- PdPtIr2Si4 in No. 6, +1.6% biaxial strain in the (001) plane: LAK theoretical band gap 0.0 eV
- FeNiB2 in Amm2, +2% uniaxial strain along [010]: r2SCAN theoretical band gap 0.0 eV
- mercury monoxide (HgO) in No. 44: PBE0 (remark: doubtful: the step to a band edge, which was taken from another method's bands, may not hold here) theoretical band gap 1.2 eV [experimental value: HgO (Pnma): band gap = 1.9 eV (powder)]
- Y2AlGaN4 in R3m, on the lattice of Y2ScGaN4: HSE06 theoretical band gap 1.7 eV
- SnGe4Si in No. 44, +1% biaxial strain in the (001) plane: PBEsol theoretical band gap 0.0 eV
- zinc blende cadmium(II) selenide in No. 216: GW (G₀W₀@PBE) theoretical band gap 1.2 eV [experimental value: band gap = 1.7 eV (zincblende, 300 K)]
- 3C-SiC in F-43m, +1% biaxial strain in the (001) plane, other dimensions held: LDA theoretical band gap 1.2 eV [experimental value: unstrained SiC (β, sphalerite, F-43m): band gap = 2.3 eV (298 K)]
- ordered HgSe0.25Te0.5S0.25 in No. 1: r2SCAN theoretical band gap 0.0 eV